Crystal; Space group; Case; experimental value; Method; Remark; Result
Ba2LaCu2TlO7; Pmm2; [001] axis strained uniaxially by +1%; -; MACE-MPA-0 (machine-learned potential); -; volume 15.5 Å3/atom
ZrTiSi4; F222; +1.6% (010) biaxial strain; -; DFT (PBE); -; volume 15.9 Å3/atom
FeCo2Pt; P2/m; +1.12% shear strain between [010] and [100]; -; DFT (LDA); -; net magnetization 1.54 μ_B/atom
AuBi3; Fm-3m; -; -; DFT (r2SCAN); -; E_f 0.26 eV per atom
PbGeSSe; Amm2; -; -; rev-vdW-DF2; -; calculated smallest valence-to-conduction band gap at the same k-point 0.920 eV
Hf4N3; I4/mmm; +0.5% (001) biaxial strain; -; DFT (r2SCAN); -; "D(E) averaged from about 0.2 eV below to about 0.2 eV above E_F 0.431 states/eV per atom; ΔE vs. the undeformed cell 1.011 meV atom⁻¹; avg. in-plane stress (+ = tension) 2.364 GPa"
Ge2As2Te5; P-3m1; -3% (0001) biaxial strain; unstrained Ge2As2Te5 (trigonal, P-3m1): a = 4.084, c = 17.01 Å, density 6.3 g/cm³ (X-ray density); rev-vdW-DF2; -; "length of lattice vector a 4.029 Å; lattice constant c 17.22 Å; ρ_calc 6.401 g cm⁻³; nearest-neighbor distance averaged over all atoms 2.881 Å; min. As–1NN distance 2.826 Å; distance from arsenic to the furthest atom in its first coordination sphere 3.006 Å"
ScYO3; R-3c; -; ScYO3 (phase not stated): band gap 5.8 eV (film, co-sputtered on Ge); hybrid DFT (HSE06); -; calculated bandgap 4.97 eV
rock-salt NaCl; Fm-3m; -; volume 22.43 Å³/atom (diffraction); RPBE; -; volume 25.1 Å3/atom
NiCu2; Immm; -; -; DFT (LDA); -; E_f 0.01 eV per atom
InGaAl2O6; R3; -; -; SevenNet-0 (machine-learned potential); -; volume 10.1 Å3/atom
GeSiO4; P321; -; -; PBE0@PBE; -; calculated bandgap 6.56 eV
Co3Pd; Imm2; -; -; DFT (PBEsol); -; volume 11.6 Å3/atom
sillimanite (Al2SiO5); Pnma; -; volume 10.37 Å³/atom (diffraction); PBE+D4; -; volume 10.5 Å3/atom
Cu3SbSe4; R3m; at 1.5 GPa; Cu3SbSe4 (I-42m) at ambient pressure: volume 22.59 Å³/atom (diffraction); DFT (PBE); -; volume 22.9 Å3/atom
rock-salt CsCl; -; -; CsCl (Pm-3m): band gap 8.3 eV; GW (G₀W₀@PBE); -; calculated smallest valence-to-conduction band gap at the same k-point 7.654 eV
SnZnS2; R3m; at the lattice parameters of SnZnSe2; -; GLLB-SC; -; calculated smallest valence-to-conduction band gap at the same k-point 2.365 eV
CuSbTe2O8; Pm; -; -; MACE-MPA-0 (machine-learned potential); without LO-TO splitting; highest Γ-point phonon frequency 738 1/cm
Ca2GaTaO6; I4/m; -; -; DFT (PBEsol); without LO-TO splitting; highest Γ-point phonon frequency 848 1/cm
CuZnPb2O6; R3; -; -; SevenNet-0 (machine-learned potential); -; volume 12.6 Å3/atom
HfTa5N6; P-6m2; -; -; MACE-MPA-0 (machine-learned potential); -; E_f -1.22 eV per atom
MnFeNiO4; Imma; +1.6% uniaxial strain along [100], other dimensions held; -; DFT (PBEsol); -; "nearest-neighbor distance averaged over all atoms 1.919 Å; min. Fe–1NN distance 1.892 Å; distance from iron to the furthest atom in its first coordination sphere 1.904 Å"
FeNiP; Pm; -1% (010) biaxial strain; -; DFT (PBEsol); -; net magnetization 0.37 μ_B/atom
Zn7S4Se3; R3m; -; -; DFT (PBEsol); -; E_f -0.74 eV per atom